Calculated properties

r²SCAN gives Sn16Zn16As24N8Cl (space group P2, monoclinic) (spin polarisation off) a volume per atom of 21.8 Å³ per atom.

r²SCAN gives TaSn8Ga15O32 (space group P1, triclinic) a volume per atom of 15.2 Å³ per atom.

r²SCAN predicts that Ti3Lu4O12 (space group P-1, triclinic) has a volume per atom of 11.7 Å³ per atom.

r²SCAN predicts that RhSm2Ge3 (space group Fmmm, orthorhombic) has a volume per atom of 21.2 Å³ per atom.

r²SCAN predicts that V64AgSi31C32 (space group P-6m2) has a volume per atom of 11.2 Å³ per atom.

GGA-PBEsol gives Sm2CoGa8 (space group P4/mmm) a volume per atom of 17.9 Å³ per atom.

r2SCAN+rVV10 gives TlTeS (space group P1) a volume per atom of 30.1 Å³ per atom.

r²SCAN gives Y5Sb4S (space group I4/m, tetragonal) a volume per atom of 28.2 Å³ per atom.

r²SCAN predicts that chromium arsenide (CrAs) (space group P63/mmc, hexagonal) has a volume per atom of 16.7 Å³ per atom. Experiment gives CrAs (Pnma) a volume of 15.57 Å³/atom (diffraction).

LDA predicts that MoZrN (space group P4/nmm, tetragonal) has a volume per atom of 12.9 Å³ per atom.

r²SCAN predicts that Rh5Sc2Sb (space group Pbam, orthorhombic) has a volume per atom of 15.6 Å³ per atom.

r2SCAN+rVV10 predicts that ZnCd2MgTe4 (space group I-4, tetragonal) has a volume per atom of 32.8 Å³ per atom.

r²SCAN gives Ba3InN (space group Pm-3m) a volume per atom of 35.1 Å³ per atom.

r²SCAN gives AgSr2O3 (space group Immm, orthorhombic) a volume per atom of 15.7 Å³ per atom.

r²SCAN gives NaCaLaRuO6 (space group Pc) a volume per atom of 12.8 Å³ per atom.

r²SCAN predicts that Pd3CaO4 (space group Pm-3n, cubic) has a volume per atom of 12.0 Å³ per atom. Measurements on it find a volume of 11.86 Å³/atom (diffraction).

rev-vdW-DF2 predicts that Ga8PtGe3Br32 (space group C2/m, monoclinic) has a volume per atom of 31.9 Å³ per atom.

HSE06+D3 predicts that GaBeCuSe3 (space group C2221, orthorhombic) has a volume per atom of 19.5 Å³ per atom.

r²SCAN gives AlCuNi6 (space group P4/mmm, tetragonal) a volume per atom of 10.8 Å³ per atom.

r²SCAN predicts that AlPt11Ge24 (space group P2/m, monoclinic) has a volume per atom of 17.8 Å³ per atom.

r2SCAN+rVV10 gives Sr4Ba5Li2 (space group Pbam, orthorhombic) a volume per atom of 54.8 Å³ per atom.

r²SCAN predicts that LiYC2O6 (space group I-42d, tetragonal) has a volume per atom of 10.3 Å³ per atom.

r2SCAN+rVV10 predicts that lithium tetrafluoroantimonate (LiSbF4) (space group P21/c, monoclinic) has a volume per atom of 14.4 Å³ per atom.

r²SCAN predicts that Ga6Y (space group P4/nbm, tetragonal) has a volume per atom of 18.9 Å³ per atom. As measured, it has a volume of 19.07 Å³/atom (diffraction).